Within r2SCAN+rVV10, Mn2IBr2F (No. 8) is found to have a cell volume per atom of 24.0 Å3/atom. CaIrO3-type NaCoF3 was studied in r2SCAN+U, where its total magnetic moment per atom equals 0.00 μB/atom. HfFe6Ge6 (P6/mmm) was studied in DFT-r2SCAN, where its maximum local moment m_max equals 2.52 Bohr magnetons, its magnetization equals 0.00 T, its absolute spin polarisation at the Fermi level equals 0.0 % and its energy change from FM to the most stable non-FM ordering equals -34 meV per magnetic atom. Experiment gives it an ordered moment of 1.9 μB (for Fe, powder neutron diffraction at low temperature). Th6Pb2C (I4/mmm) was studied in r2SCAN+rVV10, where its cell volume per atom equals 27.9 Å3/atom. Lu3Co4B14 (No. 65) was studied in DFT-r2SCAN, where its heat of formation equals -0.52 eV per atom. TlAcSe2 (No. 225) was studied in optB86b-vdW, where its total magnetic moment per atom equals 0.00 μB/atom. phase II KNO3 was studied in DFT-PBE, where its heat of formation equals -1.01 eV per atom. As measured, KNO3 (Pnma) has a formation enthalpy of -492.5 kJ/mol (298 K). Within r2SCAN+U, NaVF3 (No. 161) is found to have a calculated VBM–CBM gap of 2.48 eV. YCo4B4 (No. 86) was studied in DFT-r2SCAN, where its calculated VBM–CBM gap equals 0.00 eV. Within DFT-HSE06, K2NaCuH6 (I4/mmm) is found to have a calculated VBM–CBM gap of 2.43 eV. Within r2SCAN+U, MnWCl5 (P-6) is found to have a total magnetic moment per atom of 0.00 μB/atom. Sr2Ge3O8 (No. 2) was studied in DFT-HSE06, where its calculated VBM–CBM gap equals 4.94 eV. CaFeO2Br (No. 63) was studied in r2SCAN linear response, where its Weiss constant θ from linear-response Jij equals -1008 K. HgSc2Se4 (No. 10) was studied in r2SCAN+rVV10, where its crystallographic density Dx equals 5.59 g/cm^3, its energy above the convex hull of competing phases equals 91 meV atom⁻¹ and its E_coh equals 4.25 eV per atom. NaZn2AlS4 (I-4) was studied in DFT-r2SCAN, where its cell volume per atom equals 21.1 Å3/atom. Within r2SCAN+rVV10, RbSr2Br4Cl (No. 140) is found to have a calculated VBM–CBM gap of 5.18 eV. cinnabar (HgS) (P3221) was studied in DFT-HSE06, where its calculated minimum direct band gap equals 2.40 eV. In experiments on it, the band gap is 2.1 eV (red form). MnScO3 (P63cm) was studied in DFT-HSE06, where its cell volume per atom equals 10.9 Å3/atom. Within r2SCAN+rVV10, CuSeO3 (No. 129) is found to have a crystallographic density Dx of 4.41 g/cm^3, an E_coh of 3.46 eV per atom and a density of states at the Fermi level of 0.221 per eV per atom. Mn3BiSb2 (No. 63) was studied in DFT-r2SCAN, where its crystallographic density Dx equals 7.57 g/cm^3, its energy above the convex hull of competing phases equals 1 meV atom⁻¹, its E_coh equals 3.01 eV per atom and its density of states at the Fermi level equals 0.41 per eV per atom. ZrTiGa2 (P4/mmm) was studied in DFT-r2SCAN, where its total magnetic moment per atom equals 0.00 μB/atom. GeSiH2Cl6 (No. 143) was studied in r2SCAN+rVV10, where its crystallographic density Dx equals 2.09 g/cm^3, its energy above the convex hull of competing phases equals 51 meV atom⁻¹ and its E_coh equals 3.13 eV per atom. Within DFT-r2SCAN, RbPdF4 (C2/c) is found to have a cell volume per atom of 16.0 Å3/atom. Within DFT-r2SCAN, OsO2 (No. 14) is found to have a cell volume per atom of 10.7 Å3/atom. Experimentally, OsO2 (P42/mnm) has a volume of 10.75 Å³/atom (diffraction). Within DFT-PBE, KCuMn3S4 (Ima2) (no spin) is found to have a cell volume per atom of 20.5 Å3/atom. Within DFT-HSE06, CsPaSe3 (No. 62) is found to have a calculated VBM–CBM gap of 2.34 eV. Bi9I2 (No. 11) was studied in r2SCAN+rVV10, where its crystallographic density Dx equals 8.68 g/cm^3, its energy above the convex hull of competing phases equals 12 meV atom⁻¹, its E_coh equals 2.46 eV per atom and its density of states at the Fermi level equals 0.26 per eV per atom. Eu2MgF6 (No. 164) was studied in DFT-r2SCAN, where its maximum local moment m_max equals 6.82 Bohr magnetons, its magnetization equals 1.44 T and its energy change from FM to the most stable non-FM ordering equals 2 meV per magnetic atom. CsBaInTe3 (No. 63) was studied in DFT-PBE, where its crystallographic density Dx equals 4.47 g/cm^3, its energy above the convex hull of competing phases equals 29 meV atom⁻¹ and its E_coh equals 3.11 eV per atom. Within r2SCAN+rVV10, Li2TcBr6 (P-31m) is found to have a heat of formation of -1.03 eV per atom. Cs2AgInCl6 double perovskite (No. 225) was studied in G0W0 with the Bethe-Salpeter equation (from r2SCAN), where its calculated excitonic binding energy entering the optical bandgap equals 0.31 eV. Within DFT-PBE, Ba2AgBSe4 (No. 121) is found to have a calculated minimum direct band gap of 1.14 eV.